First-principles data

compound & symmetry & case & theory & remark & result & experiment \\
\hline
C15 CaPt2 & Fd-3m & - & DFT-PBE & - & a-axis length 7.710 Å & a = 7.598 Å (Cu2Mg type) \\
HfWC (hafnium tungsten carbide) & P3m1, No. 156 & (11-20)-oriented surface, 6.2 Å thick film & DFT-PBEsol & - & work function φ 3.5 eV & - \\
Al3As3GaInP2 & Cm, No. 8 & - & DFT-PBE & - & formation energy from the elements -0.4 eV atom⁻¹ & - \\
Sr-Mg compound SrMg & Pm-3m, No. 221 & - & revPBE & - & average DOS within approximately ±0.2 eV of the Fermi level 0.915 states/eV per atom; avg. Fermi velocity vF 4.765 10⁵ m/s & - \\
InAlS3 & R32 & - & PBE+D2 & - & electron effective mass m* 0.14 m0 & - \\
ScBi2FeO6 (scandium bismuth iron oxide) & R3, No. 146 & neutral antisite iron on the bismuth sublattice (FeBi) (site 1 of 2), 30 atoms per supercell, pure elements as reference & DFT-PBE & - & ΔEf 1.5 eV & - \\
GaAlN2 (gallium aluminum nitride) & P3m1, No. 156 & (11-20)-oriented surface, 6.3 Å thick film & DFT-PBEsol & - & ionization energy 5.9 eV & - \\
CoAg2Cu & C2/m & (010) surface, 4.0 Å film & DFT-PBEsol & doubtful & net spin moment 0.4 μB/atom & - \\
R8 germanium(11-20) slab & - & 7.5 Å film with H-terminated surfaces & DFT-r2SCAN & - & calculated Eg^dir 1.382 eV & - \\
CN7Si6 & P1, No. 1 & small pair separation & DFT-PBEsol & - & calculated largest energy gap near the Fermi level 2.996 eV; calculated E_LUMO − E_HOMO 0.518 eV & - \\
Ga3AlP2As2 & Cm & (010) surface, 4.0 Å film & DFT-PBE & - & calculated Eg^dir 1.947 eV & - \\
skippenite (Bi2Se2Te) & - & two-dimensional structure, 1L nanosheet & PBE+D3(BJ) & - & calculated Eg^dir 1.305 eV & bulk Bi2Se2Te (alloy, R-3m): band gap = 0.25 eV (ARPES at 10-80 K) \\